We ran PBE+rVV10L on Ti2CuAl [P3m1] and found that its volume is 15.5 Å³ per atom.

In experiments on CuAlO2 (R-3m) at ambient pressure, the volume is 10.04 Å³/atom (diffraction). We ran PET-OMat-S+D3(BJ) (machine-learned potential) on delafossite CuAlO2 [R-3m] (at 12 GPa) and found that its volume is 9.3 Å³ per atom.

When hexagonal Ta2VN3 [P-6m2] is calculated with RPBE, the volume is 10.4 Å³ per atom.

We ran DFT-PBEsol on tetragonal RhCoNiAl3 [P4mm] and found that its volume is 12.1 Å³ per atom.

When BN (F-43m) is measured, the volume is 5.91 Å³/atom (diffraction). When w-BN is calculated with PET-MAD-S 1.6 (machine-learned potential), the volume is 5.9 Å³ per atom.

We ran DFT-PBEsol on trigonal HfTa2C3 [P-3m1] and found that its volume is 11.3 Å³ per atom.

In the lab, ZnSe (F-43m) shows a volume of 22.55 Å³/atom (diffraction). When zinc-blende ZnSe [F-43m] is calculated with rSCAN, the volume is 22.6 Å³ per atom.

We ran EAM (force field) on B2 CoAl [Pm-3m] ((001)-plane biaxial strain: +1.6%) and found that its volume is 13.2 Å³ per atom.

Experimentally, HgS (F-43m) has a volume of 25.05 Å³/atom (diffraction). We ran Stillinger-Weber (force field) on β-HgS and found that its volume is 25.1 Å³ per atom.

When gamma-TiAl ((001)-plane biaxial strain: +3%) is calculated with DFT (LDA), the volume is 15.7 Å³ per atom.

In the lab, unstrained Sn (I41/amd) shows a volume of 27.06 Å³/atom (298 K, diffraction). We ran PBE+D3(BJ) on white tin (Sn) ((001)-plane biaxial strain: +1.6%) and found that its volume is 27.6 Å³ per atom.

In the lab, unstrained KMgH3 (Pm-3m) shows a volume of 13.04 Å³/atom (diffraction). When perovskite KMgH3 (under uniaxial strain of -1.5% in the [111] direction) is calculated with PET-MAD-S 1.6 (machine-learned potential), the volume is 12.5 Å³ per atom.

We ran PET-OMAD-S (machine-learned potential) on SrCaZnN2 [Cmcm] and found that its volume is 17.1 Å³ per atom.

Measurements on unstrained BP (F-43m) find a volume of 11.68 Å³/atom (diffraction). We ran DFT-r2SCAN on zinc-blende BP [F-43m] ((001)-plane biaxial strain: +3%) and found that its volume is 12.2 Å³ per atom.

We ran AM05 on trigonal Ga2AlN3 [P3m1] and found that its volume is 11.1 Å³ per atom.

Experimentally, ZnS (P63mc) has a volume of 19.81 Å³/atom (4-layer polytype, diffraction). When 4H-ZnS [P63mc] (started as P63mc) is calculated with PW91, the volume is 20.5 Å³ per atom.